Simulation summary

r²SCAN+U predicts that F4Fe (space group Cmce) has a volume of 12.5 Å³/atom. r2SCAN gives BaCoMnOS2 (space group P21/m) a volume of 21.0 Å³/atom. optB86b-vdW gives AgBr5Na4 (space group R-3m) a theoretical band gap of 2.59 eV. r2SCAN gives CrThS3 (space group Pnma) a volume of 20.8 Å³/atom. r2SCAN predicts that B3Fe2Ni (space group P21/m) has a volume of 8.0 Å³/atom. r²SCAN+D4 predicts that Br4O3S2 (space group P-1) has a theoretical least direct gap of 2.60 eV. r2SCAN gives HgPt3S4 (space group P2/m) a theoretical least direct gap of 0.76 eV. r²SCAN+rVV10 gives Cl4PdRb2 (space group P4/mmm) a volume of 31.3 Å³/atom. an optimally tuned hybrid with spin-orbit coupling gives Cs2NaInBr6 (space group Fm-3m) a theoretical band gap of 4.62 eV. r2SCAN predicts that CdF6PdTl2 (space group Fm-3m) has a magnetic moment of 0.00 μB/atom. HSE06 gives Li2ZrF6 (space group Fddd) a theoretical least direct gap of 9.27 eV. HSE06 predicts that trirutile-type MnO6Sb2 has a band gap by HSE06 of 0.97 eV. In the lab, MnO6Sb2 (P321) shows a band gap of 1.78 eV (nanostructure, photoacoustic spectroscopy). r2SCAN predicts that BCaPt2 (space group P6222) has a bulk modulus of 145 GPa. r2SCAN predicts that GeMn6O12Sb (space group R3) has a formation energy of -1.90 eV/atom. r2SCAN predicts that MgIBr (space group I4122) has a magnetic moment of 0.00 μB/atom. r2SCAN predicts that cubic perovskite AuBr3Cs has a density of 5.98 g/cm³, an energy above competing phases of 50 meV/atom, a cohesive energy of 2.61 eV/atom and a states at Fermi level of 0.19 per eV per atom. r²SCAN linear response, Monte Carlo gives Ba2MnO6Te (space group Fm-3m) (transition: Néel) a Néel temperature by linear response of 40 K. In experiments on it, the Néel temperature is 20 K. r2SCAN gives LiTiF4 (space group I-4m2) a magnetic moment of 0.00 μB/atom. r²SCAN+rVV10 predicts that CuLiO (space group P4/mmm) has a formation energy of -1.20 eV/atom. When CuLiO (I4/mmm) is measured, the formation enthalpy is -391.9 kJ/mol (powder, 298 K, oxide melt drop solution calorimetry). BEEF-vdW predicts that 2H-LiS2Ta has a density of 6.63 g/cm³. r²SCAN+U fit to orders, Monte Carlo predicts that CoFeLiO3 (space group C2/m) (transition: Curie) has a Curie temperature by the fit to orders of 228 K. r²SCANh gives Li2ZnO2 (space group P2/m) a theoretical least direct gap of 3.90 eV, a density of 3.92 g/cm³ and an energy above competing phases of 80 meV/atom. r²SCAN+rVV10 predicts that NiCoV2O6 (space group P1) has a volume of 9.6 Å³/atom. r²SCAN+rVV10 predicts that F4HgZn (space group I41/a) has a density of 7.39 g/cm³ and a cohesive energy of 3.10 eV/atom.